DFT results

Compound  Symmetry  Theory  Remark  Calculated bandgap [eV]  expt.
orthorhombic ZnAlON  No. 29  HSE06 hybrid DFT  -  3.71  -
tetragonal KBaBiO4  No. 107  r2SCAN+rVV10  -  1.51  -
YSc2Mg2  I4/mmm  r2SCAN meta-GGA  -  0.00  -
rhombohedral SnGeSe2  No. 160  HSE06 hybrid DFT  -  0.44  -
orthorhombic Ca4N2S  No. 62  r2SCAN meta-GGA  -  2.44  -
tetragonal Ga2GeTe  No. 122  HSEsol  -  1.10  -
ScZr4N4  C2/m  r2SCAN meta-GGA  -  0.00  -
calcium metaborate(I)  -  HSE06 hybrid DFT  -  7.02  -
monoclinic Na3ZnF6  No. 14  HSE06 hybrid DFT  -  1.28  -
orthorhombic indium oxide hydroxide (InO(OH))  No. 31  HSE06 hybrid DFT  -  3.53  optical gap 3.7 eV (at an unstated temperature, by diffuse reflectance, on a powder)
orthorhombic NdMgNi4H4  No. 31  r2SCAN meta-GGA  4f levels left out  0.00  -
tetragonal MgCd2Zn2S5  No. 119  HSE06 hybrid DFT  -  2.76  -
tetragonal calcium lanthanum sulphide (CaLa2S4)  No. 122  HSE06 hybrid DFT  -  3.06  CaLa2S4 (Th3P4 type, I-43d): band gap 2.7 eV (powder)
HoVO4  I41/amd  HSE06 hybrid DFT  4f levels left out  4.48  band gap 3.79 eV (optical absorption)
orthorhombic CsTaB2O6  No. 31  HSE06 hybrid DFT  -  4.97  -
tetragonal In2GeTe  No. 122  HSEsol  -  0.49  -